Calculated properties

GLLB-SC gives Li3As (space group #191) (remark: doubtful) an electron effective mass m* of 0.42 m_0.

PBEsol predicts that Ba3SrTa2O9 (space group #164) (ε_biax = -1% in the (11-20) plane) has an electron effective mass m* of 0.66 m_0.

optB86b-vdW predicts that PbGeSeS3 (space group #1) (remark: doubtful) has an electron effective mass m* of 0.21 m_0.

LDA gives GeSi2N4 (space group #6) (ε_biax = -1.2% in the (100) plane) an electron effective mass m* of 0.43 m_0.

LDA predicts that GaB3N2P2 (space group #25) (at a pressure of 8 GPa) has an electron effective mass m* of 0.41 m_0.

PBEsol gives LiPb2O6I (space group #225) (ε_biax = +3% in the (111) plane) an electron effective mass m* of 0.86 m_0.

PBE gives monoclinic WO3 (space group #14) (shear strain of +5.4% between the [100] and [010] directions) (remark: doubtful) an electron effective mass m* of 0.47 m_0. When unstrained WO3 (P21/c) is measured, the electron mass is 0.9 m_e (298 K, approximate value).

r2SCAN gives defect chalcopyrite CdGa2Se4 (ε_biax = +1% in the (110) plane) an electron effective mass m* of 0.17 m_0. In experiments on unstrained CdGa2Se4 (I-4), the electron mass is 0.14 m_e (single crystal, 13 K, analysis of measured exciton spectra).

r2SCAN+SOC predicts that BiSbO4 (space group #65) (remark: doubtful) has an electron effective mass m* of 0.37 m_0.

PBEsol gives Pb2ZrTiO6 (space group #25) (ε_biax = +1% in the (001) plane) (remark: doubtful) an electron effective mass m* of 1.03 m_0.

vdW-DF-cx predicts that baddeleyite-type HfO2 (+3% uniaxial deformation along [010], cell otherwise fixed) has an electron effective mass m* of 1.25 m_0.

LDA predicts that In2GaP3 (space group #8) has an electron effective mass m* of 0.07 m_0.

GFN1-xTB (tight binding) gives Ge2Si3 (space group #12) (remark: doubtful) an electron effective mass m* of 0.28 m_0.

LDA gives Lu3CuS3Te2 (space group #189) (ε_biax = +3% in the (10-10) plane) an electron effective mass m* of 0.56 m_0.

PBE predicts that Zn2SiO4 (space group #122) (ε_biax = +0.75% in the (001) plane) has an electron effective mass m* of 0.33 m_0.

PBE+D3(BJ) predicts that Mo2S3Se (space group #156) (under uniaxial strain of +1.2% in the [1-100] direction) (remark: doubtful) has an electron effective mass m* of 0.61 m_0.

RPBE gives InAl3N4 (space group #156) an electron effective mass m* of 0.28 m_0.

r2SCAN gives Mg4TeSeS2 (space group Cm) an electron effective mass m* of 0.27 m_0.

PBE predicts that Zn6CN2Te (space group #31) ((100) biaxial strain, ε∥ = +3.6%, ε⊥ = 0) has an electron effective mass m* of 0.14 m_0.

PBE predicts that Cs2SnPbI6 (space group P4/m) has an electron effective mass m* of 0.17 m_0.

r2SCAN gives Ga2AlN3 (space group #71) (under uniaxial strain of -0.5% in the [001] direction) an electron effective mass m* of 0.30 m_0.

PBEsol gives SiGe3C4 (space group P-43m) (-1% uniaxial strain along [001]) an electron effective mass m* of 0.39 m_0.

r2SCAN predicts that an atomically thin sheet of InGaSSe (biaxial strain ε∥ = -0.5%) has an electron effective mass m* of 0.22 m_0.

mBJ gives YScInN3 (space group Cm) (+3% shear strain between [001] and [010]) an electron effective mass m* of 0.47 m_0.